HgBe5S3Se3 (space group P3m1, no. 156) / GW (G0W0@r2SCAN) / calculated band gap: 2.54 eV
Sc3FeO (space group Pm-3m), -1% biaxial strain in the (111) plane / r²SCAN / calculated band gap: 0.00 eV
lead(II,IV) oxide (space group Pbam, no. 55), +4.5% [010] uniaxial strain, lateral dimensions fixed / r2SCAN+rVV10 / calculated band gap: 1.20 eV [experiment: unstrained Pb3O4 (P42/mbc): band gap = 2.1 eV (powder, optical)]
In5Zn (space group C2/m, no. 12) / HSE06 (remark: doubtful: it relaxed to a cell whose proportions differ from the given one's by over 8%) / calculated band gap: 0.00 eV
In3AlN4 (space group R3m, no. 160) / DD-r2SCANH+SOC / calculated band gap: 1.27 eV
TiPd7 (space group Fm-3m, no. 225), +3% (001) biaxial strain / AM05 / calculated band gap: 0.00 eV
YV2Sn2 (space group I4/mmm), on the lattice of YV2Ge2 / HSE06 / calculated band gap: 0.00 eV
Mg3MoP4 (space group Pmn2_1, no. 31) / HISS+SOC / calculated band gap: 1.47 eV
V2Ga (space group I4/mmm) / HSEsol / calculated band gap: 0.00 eV
Ag2YBiTe4 (space group P2/m, no. 10), at the lattice parameters of Na2YBiTe4 / PBEsol / calculated band gap: 0.00 eV
Cd5Se3Te2 (space group Immm, no. 71) / PBEsol / calculated band gap: 0.00 eV [experiment: CdSe0.6Te0.4 (hexagonal, P63mc): band gap = 1.55 eV (film, optical absorption)]
Hf2RuCu (space group Fm-3m), +1.6% uniaxial strain along [110], other dimensions held / HSE06 / calculated band gap: 0.00 eV
Au2AgBi3In2 (space group C222, no. 21) / HSE06 / calculated band gap: 0.00 eV
Ti5TaSb2 (space group P-4m2, no. 115) / HSE06 / calculated band gap: 0.00 eV
gallium phosphate (space group Cmcm, no. 63), at the lattice parameters of GaVO4 / rMGGAC / calculated band gap: 3.55 eV [experiment: unstrained GaPO4 (P3121): band gap = 7.1 eV]
HfPbGe2O8 (space group P2/m, no. 10) / DD-r2SCANH / calculated band gap: 2.81 eV
SnCSi (space group Imm2, no. 44), -1.2% (001) biaxial strain / HSE06 / calculated band gap: 0.00 eV
CsBeAs (space group P-6m2) / PBEsol / calculated band gap: 0.68 eV
BaSb2Al2O7 (space group R32, no. 155), uniaxial strain ε = +1.2% along [11-20] / AM05 / calculated band gap: 3.42 eV
NaRhF6 (space group R-3, no. 148), -2.4% biaxial strain parallel to (0001), zero out-of-plane strain / r2SCAN+D3(BJ) / calculated band gap: 0.00 eV
Ga3AlBAs5 (space group R3m), on the lattice of Ga3AlBP5 / HISS / calculated band gap: 1.40 eV
Lu2ZnTiO6 (space group R-3, no. 148), at the lattice parameters of La2ZnTiO6 / HSE06 / calculated band gap: 4.83 eV
CaAl2Si2-type BaMg2As2 / r²SCAN / calculated band gap: 1.43 eV
ZrAuCd2 (space group P4/mmm, no. 123) / HSE06 / calculated band gap: 0.00 eV